{"formula": "GdPt2", "sg": "Fd-3m", "xc": "vdW-DF-cx", "ΔEf [eV atom⁻¹]": -1.11, "observed": "formation enthalpy -299.9 kJ/mol (powder, direct synthesis calorimetry)"}
{"formula": "orthorhombic ytterbium ferrite", "xc": "r2SCAN+D4", "ΔEf [eV atom⁻¹]": -2.63}
{"formula": "tetragonal RDP", "xc": "PBEsol", "ΔEf [eV atom⁻¹]": -1.92, "observed": "formation enthalpy -1562.9 kJ/mol (298 K)"}
{"formula": "orthorhombic LaRh", "sg": "Cmcm", "xc": "optB88-vdW", "ΔEf [eV atom⁻¹]": -0.80, "observed": "formation enthalpy -113 kJ/mol (298 K, high temperature calorimetry)"}
{"formula": "Co2MnSn", "sg": "Fm-3m", "xc": "MACE-MPA-0 (a learned potential that was trained on PBE), at its own relaxed structure and not DFT's", "ΔEf [eV atom⁻¹]": -0.10, "observed": "formation enthalpy -0.1617 eV/atom (powder, 298 K, high-temperature direct synthesis calorimetry)"}
{"formula": "β-disodium disulfide", "xc": "r2SCAN0", "ΔEf [eV atom⁻¹]": -1.04, "observed": "formation enthalpy -398 kJ/mol, or -1.03 eV/atom (powder, 298.15 K, experimental value quoted from the National Bureau of Standards tables)"}
{"formula": "monoclinic Na2Zn3(SeO3)4", "sg": "C2/c", "xc": "r2SCANh", "ΔEf [eV atom⁻¹]": -1.31}
{"formula": "zircon lutetium orthovanadate", "xc": "optB88-vdW", "ΔEf [eV atom⁻¹]": -3.25}
{"formula": "orthorhombic CaBi2", "sg": "Cmcm", "xc": "r2SCAN", "ΔEf [eV atom⁻¹]": -0.62}
{"formula": "nantokite (cuprous chloride)", "xc": "vdW-DF2", "ΔEf [eV atom⁻¹]": -0.66, "observed": "formation enthalpy -0.705 eV/atom (cubic)"}
{"formula": "tetragonal EuIrGe3", "sg": "I4mm", "xc": "PBE0", "ΔEf [eV atom⁻¹]": -0.62}
{"formula": "hexagonal Zr5Ge3", "sg": "P63/mcm", "xc": "OFR2", "ΔEf [eV atom⁻¹]": -0.86}
{"formula": "orthorhombic germanium(IV) sulfide", "xc": "PET-OMat (a learned potential that was trained on PBE), at its own relaxed structure and not DFT's", "ΔEf [eV atom⁻¹]": -0.33, "observed": "GeS2 (phase not stated): formation enthalpy -125.4 kJ/mol, or -0.4332 eV/atom (298 K)"}
{"formula": "antifluorite sodium selenide", "sg": "Fm-3m", "xc": "PBE", "ΔEf [eV atom⁻¹]": -1.07, "observed": "formation enthalpy -343 kJ/mol (reaction calorimetry in liquid ammonia)"}
{"formula": "cubic Ni2TiIn", "sg": "Fm-3m", "xc": "PBE", "ΔEf [eV atom⁻¹]": -0.34, "observed": "formation enthalpy -114 kJ/mol (298 K, direct reaction calorimetry)"}
{"formula": "B1 cesium hydride", "xc": "r2SCANh", "ΔEf [eV atom⁻¹]": -0.26, "observed": "formation enthalpy -12 kcal/mol (298 K)"}
{"formula": "antifluorite lithium sulphide", "xc": "HSE06+D3", "ΔEf [eV atom⁻¹]": -1.57, "observed": "formation enthalpy -441.4 kJ/mol (298 K)"}
{"formula": "ReCl3", "sg": "R-3m", "xc": "optB86b-vdW", "ΔEf [eV atom⁻¹]": -0.86, "observed": "formation enthalpy -263.6 kJ/mol (hexagonal, 298 K)"}
{"formula": "orthorhombic Cs2CdGe3Se8", "sg": "P212121", "xc": "r2SCAN", "ΔEf [eV atom⁻¹]": -0.75}
{"formula": "K2Te", "sg": "Fm-3m", "xc": "r2SCAN", "ΔEf [eV atom⁻¹]": -1.23}
{"formula": "A15 vanadium-gallium", "xc": "PBE", "ΔEf [eV atom⁻¹]": -0.17}
{"formula": "K3B6O10Br", "sg": "R3m", "xc": "MS2", "ΔEf [eV atom⁻¹]": -2.41}
{"formula": "alpha-GeTe", "sg": "R3m", "xc": "r2SCAN+rVV10, corrected for spin-orbit coupling", "ΔEf [eV atom⁻¹]": -0.04, "observed": "formation enthalpy -33.5 kJ/mol"}
{"formula": "tetragonal TlAgTe2", "sg": "I-4m2", "xc": "BEEF-vdW", "ΔEf [eV atom⁻¹]": -0.04, "observed": "formation enthalpy -62.1 kJ/mol (298 K, EMF)"}
{"formula": "Pt2B", "sg": "P63/mmc", "xc": "rVV10", "ΔEf [eV atom⁻¹]": -0.12}
{"formula": "tetragonal Li2B4O7 (dilithium tetraborate)", "sg": "I41cd", "case": "based on the r2SCAN crystal structure", "xc": "RPA", "ΔEf [eV atom⁻¹]": -2.63, "observed": "formation enthalpy -804 kcal/mol (298 K)"}
{"formula": "cubic NiO (nickel monoxide)", "sg": "Fm-3m", "xc": "PBEsol", "ΔEf [eV atom⁻¹]": -0.65, "observed": "formation enthalpy -240 kJ/mol, or -1.24 eV/atom (rock salt)"}
{"formula": "monoclinic InSb2Se4Br", "sg": "C2/m", "xc": "PBE+D3", "ΔEf [eV atom⁻¹]": -0.42}
{"formula": "tetragonal RbSn2Br5", "sg": "I4/mcm", "xc": "r2SCAN+D3", "ΔEf [eV atom⁻¹]": -1.16}
{"formula": "Ba2CoWO6", "sg": "Fm-3m", "xc": "r2SCAN+rVV10", "ΔEf [eV atom⁻¹]": -2.69}
{"formula": "ferroelectric LiTaO3", "sg": "R3c", "xc": "rev-vdW-DF2", "ΔEf [eV atom⁻¹]": -2.86, "observed": "formation enthalpy -1419.2 kJ/mol (hexagonal, 298 K)"}
{"formula": "orthorhombic Sr2SnS3F2", "sg": "Pnma", "xc": "rVV10", "ΔEf [eV atom⁻¹]": -2.31}